Computed values

Q: What does r²SCAN+D4 give for orthorhombic Cu2CdGeS4?
A: The formation energy per atom is -0.52 eV atom⁻¹.

Q: What does optB86b-vdW give for stannite Cu2CoSnS4?
A: The formation energy per atom is -0.35 eV atom⁻¹.

Task: estimate the HSE06 result for AlB2-type TbB2.
Answer: formation energy per atom -0.57 eV atom⁻¹

Q: What does PBE give for Ga2Sn2S5 (Pna2_1)?
A: The formation energy per atom is -0.60 eV atom⁻¹.

Experimentally, LaN (Fm-3m) has a formation enthalpy of -299.4 kJ/mol (298 K).
Q: What does LAK give for B1 LaN?
A: The formation energy per atom is -1.42 eV atom⁻¹.

Task: estimate the PBE result for Pb4V2O4(Se2O5)(SeO3)4 (Fdd2).
Answer: formation energy per atom -1.26 eV atom⁻¹

In experiments on PbCl2 (Pnma), the formation enthalpy is -359.1 kJ/mol, or -1.241 eV/atom (C23, 298 K).
Task: estimate the r²SCAN+D4 result for orthorhombic PbCl2.
Answer: formation energy per atom -1.45 eV atom⁻¹

In the lab, MoSe2 (P63/mmc) shows a formation enthalpy of -234.2 kJ/mol (powder, 298.15 K, fluorine-combustion calorimetry).
Q: What does OFR2 give for 2H-MoSe2 (P6_3/mmc)?
A: The formation energy per atom is -0.73 eV atom⁻¹.

Experiment gives CaZrO3 (Pnma) a formation enthalpy of -1766.9 kJ/mol (298 K).
Task: estimate the rVV10 result for cubic CaZrO3.
Answer: formation energy per atom -3.33 eV atom⁻¹

In the lab, KHF2 (I4/mcm) shows a formation enthalpy of -221.72 kcal/mol (α, 298 K).
Task: estimate the r²SCAN result for tetragonal KHF2.
Answer: formation energy per atom -2.44 eV atom⁻¹

When AuSe (C2/m) is measured, the formation enthalpy is -7.9 kJ/mol (monoclinic, 298 K).
Task: estimate the rev-vdW-DF2 result for AuSe (C2/m).
Answer: formation energy per atom -0.06 eV atom⁻¹

Q: What does PBEsol give for trirutile NiTa2O6?
A: The formation energy per atom is -2.40 eV atom⁻¹.